DFT results

Q: What does HSE give for InIr2NbS6 [No. 146]?
A: The theoretical direct band gap is 1.17 eV.

Task: estimate the r2SCANh result for calcite-type lutetium borate.
Answer: theoretical direct band gap 7.13 eV, calculated density 6.91 g/cc and formation energy with respect to competing phases 17 meV atom⁻¹
Experiment gives LuBO3 (phase not stated) a density of 6.9 g/cm³.

Q: What does r²SCAN give for Cs2KSi2O3(OH)5 [No. 8]?
A: The theoretical direct band gap is 4.87 eV.

Task: estimate the r2SCAN+rVV10 result for Ti3O4F4 [No. 115].
Answer: theoretical direct band gap 2.63 eV

Q: What does HSE give for thorium tetrachloride [No. 141]?
A: The theoretical direct band gap is 5.42 eV.

Task: estimate the HSE result for Ba2LaBiO6 [No. 148].
Answer: theoretical direct band gap 3.81 eV
Experiment gives Ba2LaBiO6 (C2/m) a band gap of 1.6 eV (optical absorption).

Q: What does HSE give for La3CI5 [P-1]?
A: The theoretical direct band gap is 0.67 eV and the theoretical band gap with SOC is 0.54 eV.

Q: What does r2SCAN+rVV10 give for InGeAsSe [P-3m1]?
A: The theoretical direct band gap is 0.54 eV.

Q: What does HSE give for CuNi(OH)2F2 [P21]?
A: The theoretical direct band gap is 4.09 eV.

Q: What does HSE give for Rb3YCl6 [Fm-3m]?
A: The theoretical direct band gap is 6.01 eV.

Task: estimate the r2SCAN+rVV10 result for Tl2O [R-3m].
Answer: theoretical direct band gap 0.57 eV

Q: What does HSEsol give for Ba3SiTeS4 [No. 140]?
A: The theoretical direct band gap is 2.81 eV, the theoretical band gap with SOC is 2.76 eV, the calculated density is 4.51 g/cc and the formation energy with respect to competing phases is 71 meV atom⁻¹.